Computed values

In2Al3As2Sb3 (space group R3m) (-4.5% biaxial strain in the (0001) plane, other dimensions held) was studied in SevenNet-0 (machine-learned potential), where its E(ε) − E(0) equals 45.87 meV atom⁻¹ and its average in-plane stress (σxx + σyy)/2 (tensile > 0) equals -6.017 GPa.

trigonal AsSeCl (space group P3m1) was studied in vdW-DF-C09, where its calculated band gap equals 1.0 eV.

trigonal TiNi2P2 (space group P-3m1) was studied in mBEEF (remark: doubtful: the average over energy may be far from the value at the Fermi level itself, and can even change the other way), where its density of electronic states g(E) within roughly 0.2 eV on either side of the Fermi level equals 0.767 states/eV per atom.

CdInAsS (space group R3m) was studied in mBJ, where its electron effective mass m* equals 0.12 m_0.

Within r2SCAN, tetragonal Zr5TiSn2 (space group I4/mmm) (+4.5% [001]/[110] shear strain) is found to have an avg. NN distance rNN of 3.061 Å, a shortest bond length from Zr to its first coordination sphere of 3.061 Å and a longest Zr bond length in the first coordination shell of 3.202 Å.

Within PBEsol, rhombohedral Ba2AgCu2 (space group R-3m) is found to have a lowest optical phonon frequency at Γ (imaginary shown as negative) of 30.78 cm⁻¹.

orthorhombic Ge3Si7 (space group Imm2) (+1% strain along [010], no Poisson relaxation) was studied in Tersoff (force field), where its lowest optical phonon frequency at Γ (imaginary shown as negative) equals 103.8 cm⁻¹.

tetragonal Pd4PtAg4 (space group I4/mmm) (uniaxially strained by -1% along [001]) was studied in r2SCAN, where its a-axis lattice constant equals 8.582 Å, its cell length c equals 3.874 Å, its theoretical density equals 12.25 g/cm^3, its avg. NN distance rNN equals 2.788 Å, its shortest bond length from Ag to its first coordination sphere equals 2.788 Å and its longest Ag bond length in the first coordination shell equals 2.910 Å.

HfMoWC2 (space group R3m) was studied in r2SCAN, where its density of electronic states g(E) within roughly 0.2 eV on either side of the Fermi level equals 0.639 states/eV per atom, its isotropically averaged Drude plasma energy equals 4.829 eV, its in-plane Drude plasma frequency equals 4.874 eV, its c-axis unscreened plasma energy equals 4.737 eV, its orientationally averaged ρλ figure of merit equals 9.823 10⁻¹⁶ Ω m² and its in-plane ρλ product equals 9.450 10⁻¹⁶ Ω m².

Within PBEsol, monoclinic Ca4PSbBr2 (space group P2/m) is found to have a volume per atom of 28 Å^3/atom.

tetragonal HfPtPd2 (space group P4/mmm) was studied in r2SCAN, where its volume per atom equals 16 Å^3/atom.

Within r2SCAN, orthorhombic WMoRhRu (space group Pmmm) is found to have an electron-phonon resistivity at 300 K of 10 μΩ cm.

Li3Zn (space group P4/mmm) was studied in HSE06 (remark: doubtful: it relaxed to a cell whose proportions differ from the given one's by over 8%), where its density of electronic states g(E) within roughly 0.2 eV on either side of the Fermi level equals 0.366 states/eV per atom and its average electron speed at the Fermi level equals 7.774 10⁵ m/s.

tetragonal VWRh6 (space group P4/mmm) was studied in SCAN+rVV10, where its density of electronic states g(E) within roughly 0.2 eV on either side of the Fermi level equals 0.581 states/eV per atom.

Within r²SCAN+rVV10, hexagonal Hf4ZnN2S (space group P-6m2) is found to have a density of electronic states g(E) within roughly 0.2 eV on either side of the Fermi level of 0.286 states/eV per atom.

Within BEEF-vdW, La2AgCu (space group Fm-3m) (remark: without LO-TO splitting) is found to have a highest phonon wavenumber at q = 0 (without LO–TO splitting) of 99 cm⁻¹.

Within vdW-DF-cx, rhombohedral NbMo2CrO6 (space group R3) (remark: doubtful: it includes the strain energy of another functional's geometry) is found to have a ΔEf of -2.0 eV atom⁻¹.

Within r2SCAN, TaNbMo6 (space group P4/mmm) (+2% biaxial strain in the (100) plane) (remark: without LO-TO splitting) is found to have a highest phonon wavenumber at q = 0 (without LO–TO splitting) of 256 cm⁻¹.

VWTaRu (space group F-43m) was studied in OFR2, where its calculated band gap equals 0.0 eV.

Within PBEsol, MgZnSn (space group F-43m) is found to have a θD from the mean sound velocity of 258.7 K.

Within PBEsol, hafnon (HfSiO4) (+3% [110]/[001] shear strain) (remark: without LO-TO splitting) is found to have a highest phonon wavenumber at q = 0 (without LO–TO splitting) of 1018 cm⁻¹. Measurements on unstrained HfSiO4 (I41/amd) find a highest zone-centre phonon of 1022 cm⁻¹ (powder, Raman spectroscopy).

hexagonal RbScTe2 (space group P63/mmc) was studied in PET-OMAD-S (machine-learned potential), where its volume per atom equals 33 Å^3/atom.

trigonal Zn3Zr2TiN6 (space group P31m) was studied in PBEsol, where its ΔEf equals -1.0 eV atom⁻¹.

orthorhombic CGe2Si5 (space group Pmm2) was studied in PBEsol, where its volume per atom equals 18 Å^3/atom.

In4GaN5 (space group R3m) was studied in HSE06 (remark: doubtful: it includes the strain energy of another functional's geometry), where its ΔEf equals 0.0 eV atom⁻¹.

Within HSE06, tetragonal CaY2AlO (space group P4/mmm) is found to have a lowest optical phonon frequency at Γ (imaginary shown as negative) of 135.9 cm⁻¹.

hexagonal Sr3BPO3 (space group P63/mmc) (using the Ba3BPO3 cell parameters) was studied in DD-r²SCANH, where its calculated minimum direct band gap equals 3.063 eV.

Within r2SCAN, tetragonal TaNiRhZn (space group I-4m2) (using the TaIrRhZn cell parameters) is found to have a density of electronic states g(E) within roughly 0.2 eV on either side of the Fermi level of 0.700 states/eV per atom, an average electron speed at the Fermi level of 2.269 10⁵ m/s, a maximum spin magnetic moment on a single atom of 0.029 μ_B, a c-axis unscreened plasma energy of 2.911 eV and a ρ0λ along c of 18.43 10⁻¹⁶ Ω m².

orthorhombic HfMoGe (space group Pnma) (+3% equibiaxial strain in (100)) was studied in r2SCAN, where its volume per atom equals 18 Å^3/atom.

tetragonal ZrTiCl5F (space group I4mm) was studied in PBEsol+DMFT (remark: not the ground state), where its largest long-lived d-shell local moment in the paramagnetic state equals 1.920 μ_B and its maximum instantaneous local moment of a d shell equals 2.072 μ_B.

Cr6PdPtN2 (space group Fm-3m) was studied in PBEsol (remark: doubtful: the cell and its end members may not have kept one structure), where its mixing enthalpy with respect to Pm-3m Cr3PtN and Pm-3m Cr3PdN equals -0.646 meV atom⁻¹.

Zn3Al (space group Pm-3m) was studied in HSE12s, where its calculated band gap equals 0.0 eV.